compound, space group, case, theory, remark, result, experiment
tetragonal ordered GaP₀.₈₇₅Sb₀.₁₂₅, I4̄2m, "(001) biaxial strain, ε = +1.6%", r²SCAN, -, conduction-band effective mass 0.35 m0, -
tetragonal Ba4 Hf3 S10, I4/mmm, +2.4% shear deformation between [100] and [001], r²SCAN, -, strain energy Es 1.343 meV per atom; τ 0.692 GPa, -
monoclinic Be2 Bi1 P3 Sn2, C2, -, rVV10, -, calculated E_gap 0.00 eV, -
KSbF6, R-3, -, BLYP+U, doubtful, hole effective mass mh* harmonically averaged over directions 4.653 m0, -
monoclinic ordered SrMgSi₀.₅Sn₀.₅, P2₁/m, using the Sr₂Mg₂SiGe cell parameters, HISS, -, calculated E_gap 0.00 eV, -
Hf3SnO2, C2/m, -, SevenNet-0 (machine-learned potential), -, G_VRH 44.92 GPa; E_VRH 122.4 GPa; VRH Poisson's ratio 0.362; polycrystalline longitudinal sound velocity 4.169 km s⁻¹; S-wave velocity of the polycrystalline material 1.936 km s⁻¹; Debye temperature (elastic) 258.5 K, -
monoclinic Cl12 Os1 S2, C2/m, -, rVV10, -, V/N 25.8 Å3/atom, -
hexagonal mercury telluride, P6₄22, -, HSE, -, V/N 31.6 Å3/atom, HgTe (F-43m): volume 33.70 Å³/atom (diffraction)
tetragonal Fe1 Ir2 Pd1 Ti2 Tl2, P4̄m2, -, GGA-PBEsol, -, density ρ 14.08 g cm⁻³; mean nearest-neighbour (NN) spacing 2.699 Å; cell length a 4.136 Å; unit cell dimension c 7.250 Å; average of the 14 shortest interatomic distances from the Tl site 2.925 Å, -
tetragonal Ga6 Mo1 Nb1, P4/mmm, using the NbMoAl₆ cell parameters, PBEsol+DMFT, -, largest screened d-shell local moment in the paramagnetic phase 0.564 μB; largest unscreened (instantaneous) d-shell local moment 1.808 μB; quasiparticle mass enhancement 1.673, -
monoclinic In1 Sb2 Se4, Cm, ordered R3m structure, r²SCAN+D3(BJ), -, V/N 26.3 Å3/atom, -
Ge3Si3N8, R3, -, SCAN+rVV10, doubtful, hole effective mass mh* harmonically averaged over directions 1.458 m0, -
tetragonal Mn1 Mo7, P4/mmm, "(100) biaxial strain, ε = -0.8%", DFT-LDA, -, calculated E_gap 0.00 eV, -
HfTaV2O6, R3, at 5 GPa, r²SCAN, -, volume change -2.486 %, -
tetragonal As1 In1 S4, I4̄, -, HSE, -, lowest optical phonon frequency at Γ (imaginary shown as negative) 72.82 cm⁻¹, -
trigonal C1 Ge5 Pb1 Si5, P3m1, -, r²SCAN, -, V/N 20.9 Å3/atom, -
Sn3SeTe2, I4/mmm, +1% uniaxial strain along [001], GGA-PBEsol, -, V/N 29.8 Å3/atom, -
orthorhombic Ca1 O3 Zn2, Immm, under 10 GPa, rigid-ion Morse (force field), -, V/N 10.4 Å3/atom, -
trigonal Pt3 Sn1 Te8, P3̄m1, "+2% biaxial strain in (0001), no Poisson relaxation", rev-vdW-DF2, -, mean density of states in a window of roughly ±0.4 eV centred on EF 0.425 states/eV per atom; strain energy Es 10.68 meV per atom; mean in-plane normal stress in the tension-positive convention 3.119 GPa, -
trigonal As2 Ca1 La1 Pd2, P3̄m1, -, PET-OMat-S (machine-learned potential), -, lowest optical phonon frequency at Γ (imaginary shown as negative) 64.64 cm⁻¹, -
orthorhombic Hf1 Nb2 O8 W1, Cmmm, -, r²SCAN+D3(BJ), -, formation energy from the elements -2.75 eV per atom, -
monoclinic As3 Bi1 Ru2, Pm, -, r²SCAN, -, average of the 4 shortest interatomic distances from the Bi site 2.699 Å, -
AgSn, P6/mmm, -, GGA-PBEsol, doubtful, mean density of states in a window of roughly ±0.2 eV centred on EF 0.421 states/eV per atom, -
Zr3TaGa2, P-3m1, -, SG4, -, mean density of states in a window of roughly ±0.2 eV centred on EF 0.782 states/eV per atom, -